V3WB2 (vanadium tungsten boride) (Amm2) / r²SCAN / total magnetic moment per atom: 0.00 μB per atom
NaF (100)/In2Ge2O7 (010) / r2SCAN+rVV10 / interfacial work of separation: 0.811 J/m^2 / shortest distance across the interface: 2.16 Å / interfacial dipole energy: -1.14 eV
amorphous Al0.7Si0.3O0.37N0.86 on 4H-SiC / r2SCAN with hybrid band edges (remark: a learned potential made the glass) / ΔE_v (barrier for holes): 0.757 eV
Ni3C (01-12)/SrS (100) / r2SCAN+rVV10 (remark: this method failed a lab check: work of separation) / interfacial work of separation: 1.53 J/m^2
LaPt2 (110)/KHoS2 (10-14) / r2SCAN+rVV10 / shortest distance across the interface: 2.38 Å / interfacial dipole energy: 0.603 eV
ZnF2 (100)/Y6WO12 (01-12) heterojunction / r2SCAN+rVV10 with HSE06 band edges / valence-band edge of the film above that of the substrate: -1.37 eV / conduction-band edge of the film above that of the substrate: 0.364 eV
orthorhombic BaTiO3 (100)/Ba3In2O6 (001) / r2SCAN+rVV10 / interfacial work of separation: 2.88 J/m^2 / shortest distance across the interface: 1.92 Å / interfacial dipole energy: 1.87 eV
D022 ZrAl3 / r²SCAN / formation enthalpy: -0.49 eV/atom [expt.: ZrAl3 (D023 tetragonal (tI16), I4/mmm): formation enthalpy = -206.4 kJ/mol (298 K, solution calorimetry in liquid Al)]